At the HSE level, GaAl₅N₆ (gallium aluminum nitride) (space group P3m1) shows a calculated energy band gap of 4.8 eV. At the GGA-PBE level, Ti8Al4CN3 (space group P-3m1) (+0.75% biaxial strain in the (10-10) plane) shows a calculated energy band gap of 0.0 eV. According to PBE+D3(BJ), PtS₂ (platinum disulphide) (space group P3̄m1) (+2% axial strain in the [11̄00] direction) has a calculated energy band gap of 0.0 eV. Experimentally, unstrained PtS2 (P-3m1) has a band gap of 0.95 eV. According to HSE, MnGa₂PbO₆ (manganese gallium lead oxide) (space group R3̄) (P = 3 GPa) has a calculated energy band gap of 1.7 eV. At the r²SCAN level, LaScAl₂O₆ (lanthanum scandium aluminum oxide) (space group P3̄m1) ((101̄0) in-plane biaxial strain of +1%) shows a calculated energy band gap of 3.8 eV. At the vdW-DF-cx level, NbSbBr (space group P3m1) (+1% biaxial strain parallel to (0001), zero out-of-plane strain) shows a calculated energy band gap of 0.0 eV. At the r²SCAN level, the Ba-In-Bi compound Ba₂InBi (space group Amm2) shows a calculated energy band gap of 0.0 eV. At the HSE level, InGa₅As₅Sb (space group P3m1) shows a calculated energy band gap of 0.5 eV. At the RPBE+D3 level, rutile germanium oxide (+2% biaxial strain parallel to (100), zero out-of-plane strain) shows a calculated energy band gap of 0.6 eV. Experimentally, unstrained GeO2 (rutile, P42/mnm) has a band gap of 4.68 eV (10 K, optical absorption). At the GGA-PBEsol level, Ru₂IrNiSi₈ (ruthenium iridium nickel silicide) (space group P2/m) ((001) in-plane biaxial strain of +0.5%) shows a calculated energy band gap of 0.0 eV. At the mBJ level, CdSnO₂ (cadmium tin oxide) (space group P4/nmm) shows a calculated energy band gap of 0.8 eV. At the GGA-PBE level, ordered GeS₀.₃₇₅Se₀.₆₂₅ (space group C2/m) shows a calculated energy band gap of 0.0 eV.